{"formula": "Gd5IrTe4", "sg": "I4/m", "xc": "r²SCAN+rVV10", "largest site-resolved magnetic moment [μ_B]": 7.13, "magnetisation μ0M [T]": 0.00, "abs(P(EF)) [%]": 0.00, "energy of the lowest non-ferromagnetic order relative to the ferromagnetic state [meV per magnetic atom]": -7}
{"formula": "AlBi4Mn4", "sg": "I4/m", "xc": "DFT (r2SCAN)", "largest site-resolved magnetic moment [μ_B]": 3.99, "magnetisation μ0M [T]": 0.83, "abs(P(EF)) [%]": 32, "energy of the lowest non-ferromagnetic order relative to the ferromagnetic state [meV per magnetic atom]": 40}
{"formula": "Al8BO28V7", "sg": "P1", "xc": "hybrid DFT (HSE06)", "remark": "the magnetic order is undecided", "largest site-resolved magnetic moment [μ_B]": 0.73, "magnetisation μ0M [T]": 0.14, "energy of the lowest non-ferromagnetic order relative to the ferromagnetic state [meV per magnetic atom]": 0.0}
{"formula": "quadruple perovskite Cu3O12SrTi4", "xc": "hybrid DFT (HSE06)", "largest site-resolved magnetic moment [μ_B]": 0.74, "magnetisation μ0M [T]": 0.00, "energy of the lowest non-ferromagnetic order relative to the ferromagnetic state [meV per magnetic atom]": -2}
{"formula": "half-Heusler CoMnSb", "xc": "DFT (r2SCAN)", "largest site-resolved magnetic moment [μ_B]": 3.68, "magnetisation μ0M [T]": 0.73, "abs(P(EF)) [%]": 68, "energy of the lowest non-ferromagnetic order relative to the ferromagnetic state [meV per magnetic atom]": 9, "expt.": "saturation moment per atom = 1.4 μB (C1b)"}
{"formula": "FeLi3Mg2O6", "sg": "C2/m", "xc": "r²SCAN+U", "remark": "the magnetic order is undecided", "largest site-resolved magnetic moment [μ_B]": 2.80, "magnetisation μ0M [T]": 0.33, "energy of the lowest non-ferromagnetic order relative to the ferromagnetic state [meV per magnetic atom]": 0.0}
{"formula": "AuInPa", "sg": "F-43m", "xc": "DFT (r2SCAN)", "largest site-resolved magnetic moment [μ_B]": 0.91, "magnetisation μ0M [T]": 0.00, "energy of the lowest non-ferromagnetic order relative to the ferromagnetic state [meV per magnetic atom]": -6}
{"formula": "GeIn14MnSe16Te8", "sg": "P1", "xc": "r²SCAN+rVV10", "remark": "the magnetic order is undecided", "largest site-resolved magnetic moment [μ_B]": 4.30, "magnetisation μ0M [T]": 0.04, "energy of the lowest non-ferromagnetic order relative to the ferromagnetic state [meV per magnetic atom]": 0.0}
{"formula": "Ni6O8Zn", "sg": "Fm-3m", "xc": "DFT (r2SCAN)", "largest site-resolved magnetic moment [μ_B]": 0.30, "magnetisation μ0M [T]": 0.14, "abs(P(EF)) [%]": 100, "energy of the lowest non-ferromagnetic order relative to the ferromagnetic state [meV per magnetic atom]": 11}
{"formula": "C4V3W", "sg": "Pm-3m", "xc": "DFT (r2SCAN)", "remark": "the magnetic order is undecided", "largest site-resolved magnetic moment [μ_B]": 0.39, "magnetisation μ0M [T]": 0.00, "abs(P(EF)) [%]": 0.00, "energy of the lowest non-ferromagnetic order relative to the ferromagnetic state [meV per magnetic atom]": -5}
{"formula": "Hg3Ti", "sg": "Cmcm", "xc": "DFT (r2SCAN)", "largest site-resolved magnetic moment [μ_B]": 1.21, "magnetisation μ0M [T]": 0.00, "abs(P(EF)) [%]": 0.00, "energy of the lowest non-ferromagnetic order relative to the ferromagnetic state [meV per magnetic atom]": -10.5}
{"formula": "CuO3Ti", "sg": "Imm2", "xc": "r²SCAN+U", "largest site-resolved magnetic moment [μ_B]": 0.69, "magnetisation μ0M [T]": 0.00, "energy of the lowest non-ferromagnetic order relative to the ferromagnetic state [meV per magnetic atom]": -1}
{"formula": "NaO24TcY11Zr3", "sg": "P1", "xc": "DFT (r2SCAN)", "remark": "the magnetic order is undecided", "largest site-resolved magnetic moment [μ_B]": 1.68, "magnetisation μ0M [T]": 0.06}
{"formula": "CuO", "sg": "P4_2/mmc", "xc": "r²SCAN+U+rVV10", "largest site-resolved magnetic moment [μ_B]": 0.64, "magnetisation μ0M [T]": 0.00, "energy of the lowest non-ferromagnetic order relative to the ferromagnetic state [meV per magnetic atom]": -25, "expt.": "CuO (C2/c): ordered moment = 0.65 μB (for Cu)"}
{"formula": "CuMg12Te16Zn3", "sg": "I-43m", "xc": "r²SCAN+rVV10", "largest site-resolved magnetic moment [μ_B]": 0.23, "magnetisation μ0M [T]": 0.01, "abs(P(EF)) [%]": 57}
{"formula": "O5V3", "sg": "P-1", "xc": "r²SCAN+U", "largest site-resolved magnetic moment [μ_B]": 1.53, "magnetisation μ0M [T]": 0.71, "energy of the lowest non-ferromagnetic order relative to the ferromagnetic state [meV per magnetic atom]": 10, "expt.": "O5V3 (P2/c): ordered moment = 1.05 μB (for V, 1.5 K, neutron powder diffraction)"}
{"formula": "Ag24Ca7F48Li", "sg": "Cm", "xc": "DFT (r2SCAN)", "remark": "the magnetic order is undecided", "largest site-resolved magnetic moment [μ_B]": 0.52, "magnetisation μ0M [T]": 0.01, "energy of the lowest non-ferromagnetic order relative to the ferromagnetic state [meV per magnetic atom]": -2}
{"formula": "Nd2Pt2Th", "sg": "C2/m", "xc": "DFT (r2SCAN)", "remark": "4f moments left out", "largest site-resolved magnetic moment [μ_B]": 0.13, "magnetisation μ0M [T]": 0.05, "abs(P(EF)) [%]": 14}
{"formula": "CoCrO3", "sg": "R-3", "xc": "hybrid DFT (HSE06)", "largest site-resolved magnetic moment [μ_B]": 2.39, "magnetisation μ0M [T]": 0.00, "energy of the lowest non-ferromagnetic order relative to the ferromagnetic state [meV per magnetic atom]": -66}
{"formula": "CoLiMnSn", "sg": "F-43m", "xc": "DFT (r2SCAN)", "largest site-resolved magnetic moment [μ_B]": 3.81, "magnetisation μ0M [T]": 0.00, "abs(P(EF)) [%]": 0.00, "energy of the lowest non-ferromagnetic order relative to the ferromagnetic state [meV per magnetic atom]": -34}
{"formula": "Bi3Mg4Na4Ru", "sg": "P-1", "xc": "DFT (r2SCAN)", "largest site-resolved magnetic moment [μ_B]": 1.29, "magnetisation μ0M [T]": 0.00, "energy of the lowest non-ferromagnetic order relative to the ferromagnetic state [meV per magnetic atom]": -42}
{"formula": "Al3O6V", "sg": "C2/m", "xc": "r²SCAN+U", "largest site-resolved magnetic moment [μ_B]": 1.51, "magnetisation μ0M [T]": 0.00, "energy of the lowest non-ferromagnetic order relative to the ferromagnetic state [meV per magnetic atom]": -39}
{"formula": "Fe17Pt2", "sg": "I4/mmm", "xc": "DFT (r2SCAN)", "remark": "the magnetic order is undecided", "largest site-resolved magnetic moment [μ_B]": 3.12, "magnetisation μ0M [T]": 0.00, "abs(P(EF)) [%]": 0.00, "energy of the lowest non-ferromagnetic order relative to the ferromagnetic state [meV per magnetic atom]": -1}
{"formula": "F4V", "sg": "C2/c", "xc": "r²SCAN+U+rVV10", "largest site-resolved magnetic moment [μ_B]": 0.75, "magnetisation μ0M [T]": 0.00, "energy of the lowest non-ferromagnetic order relative to the ferromagnetic state [meV per magnetic atom]": -9}
{"formula": "Mn2HfO6", "sg": "P-31m", "xc": "DFT (r2SCAN)", "largest site-resolved magnetic moment [μ_B]": 2.46, "magnetisation μ0M [T]": 0.00, "energy of the lowest non-ferromagnetic order relative to the ferromagnetic state [meV per magnetic atom]": -7}
{"formula": "NbO5W", "sg": "C2/m", "xc": "r²SCAN+U", "largest site-resolved magnetic moment [μ_B]": 0.36, "energy of the lowest non-ferromagnetic order relative to the ferromagnetic state [meV per magnetic atom]": -0.8}
{"formula": "Mo3O12V2", "sg": "P2_12_12", "xc": "r²SCAN+U", "largest site-resolved magnetic moment [μ_B]": 1.42, "magnetisation μ0M [T]": 0.00, "energy of the lowest non-ferromagnetic order relative to the ferromagnetic state [meV per magnetic atom]": -8}
{"formula": "Cr4N5Zr", "sg": "P6_3/mmc", "xc": "DFT (r2SCAN)", "largest site-resolved magnetic moment [μ_B]": 2.39, "magnetisation μ0M [T]": 0.00, "abs(P(EF)) [%]": 0.00, "energy of the lowest non-ferromagnetic order relative to the ferromagnetic state [meV per magnetic atom]": -173}
{"formula": "Ag16Hg6NaO32RuSi8", "sg": "C2", "xc": "DFT (r2SCAN)", "remark": "the magnetic order is undecided", "largest site-resolved magnetic moment [μ_B]": 1.72, "magnetisation μ0M [T]": 0.04, "energy of the lowest non-ferromagnetic order relative to the ferromagnetic state [meV per magnetic atom]": 0.0}
{"formula": "AlN2Tc", "sg": "P-4m2", "xc": "DFT (r2SCAN)", "largest site-resolved magnetic moment [μ_B]": 0.81, "magnetisation μ0M [T]": 0.00, "abs(P(EF)) [%]": 0.00, "energy of the lowest non-ferromagnetic order relative to the ferromagnetic state [meV per magnetic atom]": -78}
{"formula": "AuCa12Ir6Mg5O36", "sg": "P-1", "xc": "DFT (r2SCAN)", "remark": "the magnetic order is undecided", "largest site-resolved magnetic moment [μ_B]": 1.12, "magnetisation μ0M [T]": 0.05, "energy of the lowest non-ferromagnetic order relative to the ferromagnetic state [meV per magnetic atom]": -38}
{"formula": "GeMnO3", "sg": "Pbca", "xc": "r²SCAN+U", "largest site-resolved magnetic moment [μ_B]": 4.21, "magnetisation μ0M [T]": 0.00, "energy of the lowest non-ferromagnetic order relative to the ferromagnetic state [meV per magnetic atom]": -8, "expt.": "ordered moment = 4.04 μB (orthopyroxene (enstatite type), for Mn, 4.2 K, second Mn sublattice, neutron diffraction)"}